| formula | space group | case | experimental value | functional | IP [eV] |
|---|---|---|---|---|---|
| Ga4AlP2As3 | R3m | (11-20) surface, 7.9 Å film | - | r2SCAN meta-GGA | 5.4 |
| germanium monosulfide (GeS) | No. 160 | (11-20)-oriented surface, 3.8 Å slab | GeS (orthorhombic (GeS-type, Pnma)): ionisation energy 5.7 eV (photoemission) | RPBE | 4.8 |
| CdZn3S4 (11-20) | No. 156 | 9.8 Å slab | - | GGA-PBE | 6.1 |
| Ta2O5 | Cmmm | (010) surface, 6.5 Å film | - | PBE0@PBE | 7.2 |
| Si5C3 | - | ultrathin sheet | - | r2SCAN meta-GGA | 5.0 |
| 2H-CuGaO2 | P63/mmc | (10-10) surface, 12.7 Å film | - | r2SCAN+D3(BJ)-ATM | 5.0 |
| galena (PbS) | Fm-3m | (110) surface, 8.5 Å film | PbS (Fm-3m): ionisation energy 5 eV (photoemission threshold) | GGA-PBEsol | 4.5 |
| corundum-type In2O3 | R-3c | (0001) surface, 9.7 Å film | In2O3 (Ia-3): ionisation energy 8.15 eV | AM05 | 6.5 |
| BaGeO3 | P212121 | (001) surface, 19.3 Å film | - | GGA-PBEsol | 5.3 |
| silica (SiO2) | - | (001) slab, roughly 7 Å in thickness, outermost O sites occupied by S | - | GGA-PBE | 7.1 |
| HfZrSe4 | No. 12 | ultrathin sheet, 1 layer thick | - | GGA-PBE | 5.6 |
| α-zinc diphosphide (001) | - | 13.8 Å slab | - | HSE06@PBE | 5.5 |